Calculated properties

- WMoIrAl in F-43m, no. 216: DFT (PBEsol) bulk modulus B 273 GPa
- SrPdH6 in R-3m, no. 166, on the lattice of SrNiH6: HSE06 hybrid DFT computed band-gap energy 2.40 eV
- CaAl2As2 in R-3m, no. 166: DFT (PBEsol) elastic tensor component C44 37.33 GPa, Hill-averaged Poisson ratio 0.238, speed of sound (longitudinal, polycrystalline) 5.692 km/s, v_t (polycrystal) 3.337 km/s, Debye temperature Θ_D from the average sound velocity 387.4 K
- KIrO2 in P63/mmc: r2SCAN meta-GGA ρ 8.414 g/cc, cell parameter a 3.285 angstrom, c 11.12 angstrom
- CaSn5Te6 in C2/m: PET-OMat-S (machine-learned potential) (remark: without LO-TO splitting) highest phonon wavenumber at q = 0 (without LO–TO splitting) 154 cm⁻¹
- Ba2LaRuO6 in R-3: PBEsol+SOC (remark: not the ground state; doubtful: the gap is so narrow that the bands may be crossed or inverted) computed band-gap energy 0.14 eV
- Al7P5Sb2 in R3m, no. 160: r2SCAN meta-GGA volume per atom 22.9 Å3/atom
- WSnO4 in Pnna, +0.75% biaxial strain in the (100) plane: HSE06 hybrid DFT volume per atom 14.0 Å3/atom [expt.: unstrained WSnO4 (Pnna): volume = 13.65 Å³/atom (diffraction)]
- lithium aluminum disulfide in P-3m1, no. 164: PET-MAD-S 1.6 (machine-learned potential) elastic tensor component C44 27.00 GPa, Hill-averaged Poisson ratio 0.233, speed of sound (longitudinal, polycrystalline) 6.969 km/s, v_t (polycrystal) 4.113 km/s, Debye temperature Θ_D from the average sound velocity 539.2 K
- TiAgAl3 in P3m1, no. 156: optB86b-vdW volume per atom 18.1 Å3/atom
- φ-AgIn2 in I4/mcm, -3% biaxial strain in the (110) plane: DFT (PBEsol) lowest q = 0 optical phonon frequency ν_opt (minus sign if imaginary) 50.02 cm⁻¹
- Tl2SnTe in I-42d, no. 122: DFT (PBEsol) ΔH_f 0.07 eV/atom
- Au3N in Pm-3m: DFT (PBEsol) (remark: doubtful: the gap is so narrow that the bands may be inverted) m_h* (harmonic average over directions) 0.131 m_0
- HfNi2Si2 in I4/mmm, no. 139: DFT (PBEsol) electronic DOS in a window of about ±0.2 eV centered on the Fermi energy 0.528 states/eV per atom
- SiGe3O8 in P1, no. 1: r2SCAN meta-GGA highest Gamma-point phonon wavenumber of the calculated cell 1068 cm⁻¹, excess enthalpy over a mechanical mixture of Ama2 GeO2 and Ama2 SiO2 6.389 meV atom⁻¹
- AlRhF6 in R-3: DFT-LDA (remark: doubtful) CBM effective mass 5.02 m_0
- cuprous chromite in Cmcm, no. 63, +3% uniaxial strain along [100]: optPBE-vdW volume per atom 11.3 Å3/atom [expt.: unstrained CuCrO2 (R-3m): volume = 10.91 Å³/atom (diffraction)]
- Cu2HgPbSe2Te2 in Fmm2: AM05 (remark: doubtful: it includes the strain energy of another functional's geometry) ΔH_f -0.13 eV/atom
- ditungsten nitride in R-3m, no. 166, at 8 GPa: r2SCAN meta-GGA (remark: without LO-TO splitting) highest phonon wavenumber at q = 0 (without LO–TO splitting) 657 cm⁻¹
- MgLaY in I4mm, no. 107, +1.12% shear strain between [110] and [001]: DFT (PBEsol) lowest q = 0 optical phonon frequency ν_opt (minus sign if imaginary) 60.81 cm⁻¹
- KInP2S6 in Imm2, no. 44: vdW-DF3-opt1 computed band-gap energy 1.24 eV
- Cu2Co2PtNi in P4/mmm, +0.5% biaxial strain in the (001) plane: SevenNet-l3i5 (machine-learned potential) (remark: without LO-TO splitting) highest phonon wavenumber at q = 0 (without LO–TO splitting) 305 cm⁻¹
- niobium monosulfide in P-6m2, no. 187: PBEsol+DMFT largest long-lived d-shell local moment in the paramagnetic state 0.110 μ_B, largest equal-time local magnetic moment of any d shell 1.713 μ_B, quasiparticle mass enhancement 1/Z 1.114
- Ti2Pd2InGa in P-6m2, no. 187: SCAN (remark: doubtful: it includes the strain energy of another functional's geometry) ΔH_f -0.63 eV/atom
- RbNa2SbO4 in I-42m, no. 121, +2% biaxial strain in the (001) plane: r2SCAN meta-GGA lowest q = 0 optical phonon frequency ν_opt (minus sign if imaginary) 101.4 cm⁻¹, mean high-frequency relative permittivity 2.697, directionally averaged long-wavelength refractive index 1.642, birefringence Δn (n_e − n_o) 0.016
- LaYGaZn in F-43m, no. 216: HSE06 hybrid DFT elastic tensor component C44 50.82 GPa, Hill-averaged Poisson ratio 0.232, speed of sound (longitudinal, polycrystalline) 4.261 km/s, v_t (polycrystal) 2.518 km/s, Debye temperature Θ_D from the average sound velocity 284.1 K
- Ti2IrAg in P4/mmm, on the lattice of Sc2IrAg: DFT (PBEsol) (remark: without LO-TO splitting) highest phonon wavenumber at q = 0 (without LO–TO splitting) 234 cm⁻¹
- Ag4Ta2AsPO12 in P1, no. 1: DFT (PBEsol) CBM effective mass 0.61 m_0
- Li2SiTe3 in Cc, no. 9: r2SCAN meta-GGA m_h* (harmonic average over directions) 0.514 m_0
- YAlGe in Cmcm, no. 63: HSE06 hybrid DFT computed band-gap energy 0.00 eV
- cubic BaFeO3, at 3 GPa: r2SCAN meta-GGA cell parameter a 3.916 angstrom, ρ 6.670 g/cc, average nearest-neighbor distance ⟨d_NN⟩ 2.120 angstrom, minimum distance from Ba to its nearest neighbors 2.769 angstrom, largest Ba–ligand distance in the first coordination shell 2.769 angstrom, volume change -1.786 % [expt.: BaFeO3 (cubic perovskite, Pm-3m) at ambient pressure: a = 3.97 Å (powder); BaFeO3 (perovskite type) at ambient pressure: density = 6.303 g/cm³ (X-ray cell volume)]
- CaLaPt2Zn2 in P-3m1, no. 164, on the lattice of SrLaPt2Zn2: DFT (PBEsol) (remark: doubtful) electronic DOS in a window of about ±0.2 eV centered on the Fermi energy 0.604 states/eV per atom